Computed values

tetragonal CuGaOTe (space group P4/nmm) by SevenNet-l3i5 (machine-learned potential) (remark: without LO-TO splitting) -> highest Γ-point phonon frequency 485 1/cm
cubic ZrRuCuAl (space group F-43m) by MACE-MPA-0 (machine-learned potential) -> V/N 15.6 Å3/atom
monoclinic BaIn4Sb2 (space group C2/m) by PBEsol -> a-axis lattice constant 11.95 angstrom, lattice constant b 5.085 angstrom, unit-cell parameter c 8.893 angstrom, density 6.679 g/cc, mean nearest-neighbor separation 2.984 angstrom, lattice angle β of the conventional cell 129.4 deg
kesterite Cu2ZnSnS4, uniaxial strain ε = -1.2% along [110] by vdW-DF2 -> V/N 22.9 Å3/atom [measured: unstrained Cu2ZnSnS4 (I-4): volume 20.02 Å³/atom (293 K, diffraction)]
trigonal NbW2Se2Te4 (space group P3m1) by LDA (remark: doubtful: it includes the strain energy of another functional's geometry) -> formation energy -0.35 eV/atom
orthorhombic CdAl2O4 (space group Imma) by r2SCAN+rVV10 -> V/N 10.5 Å3/atom
tetragonal Y2SeO6 (space group I-42m), fixed Y2SO6 cell by r2SCAN (remark: doubtful: two programs disagree under PBEsol) -> mh* (harmonic average over directions) 1.831 m0
rhombohedral Sr4Pd2Au (space group R3m), ordered R3m structure with 75% unlike-atom pairs by LDA (remark: doubtful: it includes the strain energy of another functional's geometry) -> relative energy vs. the R-3m ordering with 100% heteroatomic pairs -5.602 meV atom⁻¹